Computed values

Hf2TaC3 [P-3m1]
functional: LDA
lowest optical phonon at the zone centre (negative if imaginary): 109.8 cm⁻¹

CsCl-type LaCd
functional: revTPSS
density of states within about 0.2 eV of the Fermi level: 1.267 states/eV per atom
mean Fermi velocity: 3.274 10⁵ m/s

InAl [Fd-3m]
functional: RPBE+SOC
density of states within about 0.2 eV of the Fermi level: 0.474 states/eV per atom

KNa [Pm-3m]
functional: PET-OMAD-S (machine-learned potential)
volume: 52.4 Å³/atom

ceria (CeO2), under biaxial strain of +1.5% in the (001) plane
functional: mBJ
remark: doubtful
mean electron effective mass: 4.41 m_e

rock-salt calcium selenide [Fm-3m]
functional: PBEsol
volume: 25.2 Å³/atom

PtCu3 [Pm-3m], under uniaxial strain of +1.2% in the [001] direction
functional: r²SCAN
calculated band gap: 0.00 eV
observed: unstrained PtCu3 (ordered L1_2, Pm-3m): band gap 0 eV (metallic, no gap)

hcp Zn [P63/mmc], +2.4% biaxial strain in the (0001) plane
functional: PBEsol
phonon-limited resistivity at 300 K: 6.6 μΩ cm
observed: unstrained Zn (P63/mmc): resistivity 5.9 μΩ cm (polycrystal, 293 K, handbook value)

Cs2TiCl6 [Fm-3m], +0.8% biaxial strain in the (001) plane
functional: PBEsol
lowest optical phonon at the zone centre (negative if imaginary): 47.21 cm⁻¹

Li2PtIn [F-43m]
functional: LDA
density of states within about 0.2 eV of the Fermi level: 0.339 states/eV per atom
mean Fermi velocity: 9.136 10⁵ m/s

CaMg2Bi2 [P-3m1]
functional: r²SCAN
volume: 30.1 Å³/atom
observed: volume 29.76 Å³/atom (diffraction)

calcite-type cadmium carbonate, at 3 GPa
functional: PBEsol
change in volume: -2.912 %